| formula | symmetry | case | expt. | method | remark | result |
|---|---|---|---|---|---|---|
| cubic AlF₃ | - | - | AlF3 (R-3c): volume = 10.90 Å³/atom (diffraction) | SevenNet-l3i5 (machine-learned potential) | - | volume 12.0 Å³ per atom |
| Al₆AgZn₂Nb₄Si₃ | Pmm2 | - | - | PW91 | - | density of states within about 0.4 eV of the Fermi level 0.356 states/eV per atom |
| (1 1 0) anatase-type IrO₂ surface | - | 5.5 Å thick layer | bulk IrO2 (rutile, P42/mnm): band gap = 0 eV (metallic, no gap) | r²SCAN+D3(BJ) | - | theoretical band gap 0.33 eV |
| (0 1 0) Cd₄MgSTe₄ surface | Cm | 6.9 Å thick layer | - | LDA | - | ionization potential 5.66 eV |
| AuLi₃ | Fm3̄m | neutral vacant Au site (VAu), 32-site supercell, μ_Au at the Au-rich limit | - | PBE+D3 | doubtful: it includes the strain energy of another functional's geometry | formation energy 2.19 eV |
| (112̄0) Fe₃Mn surface | P6̄m2 | 3.7 Å thick layer | - | PBEsol | doubtful | density of states within about 0.2 eV of the Fermi level 1.738 states/eV per atom |
| AlGa₂Li₃O₆ | C2/m | - | - | MACE-MPA-0 (machine-learned potential) | - | bulk modulus 138 GPa |
| (1 1 0) AgCo₂Ir surface | Pmmm | 4.3 Å thick layer | - | PBEsol | - | work function 5.09 eV |
| TiIrO4 | Cmmm | neutral Ir vacancy, 24-atom cell | - | PBEsol+U | - | density of states within about 0.4 eV of the Fermi level 0.517 states/eV per atom |
| GaAlIn₂Se₂Te₂ | Pm | - | - | PBE+D3(BJ) | - | mean distance from Ga to its 4 nearest neighbours 2.542 Å; mean distance from Al to its 4 nearest neighbours 2.638 Å |
| CuPt-ordered Ga₂PAs | R3m | neutral vacant P site (VP), 28-atom cell, μi = μi(pure element) | - | revPBE | doubtful: it includes the strain energy of another functional's geometry | formation energy 1.98 eV |
| Zn₅S₄Te | I4̄m2 | - | - | Stillinger-Weber (force field) | - | volume 21.7 Å³ per atom |
| (1 1 0) TeSe surface | P4/mmm | 8.6 Å thick layer | - | PBEsol | doubtful | density of states within about 0.2 eV of the Fermi level 0.654 states/eV per atom |
| (1 0 0) Sc₅YN₆ surface | C2/m | 14.6 Å thick layer | - | LDA | doubtful: it includes the strain energy of another functional's geometry | surface energy 3.11 J/m² |
| Tl₄GeSnF₁₂ | P3̄m1 | neutral vacant F site (VF) (next to 1 Sn), 36-atom cell, μi = μi(pure element) | - | r²SCAN | - | formation energy 4.73 eV |
| SnSi₃S₄Se₄ | - | nanosheet | - | PBE | doubtful: the gap is so narrow that the bands may be inverted | mean electron effective mass 0.19 electron masses |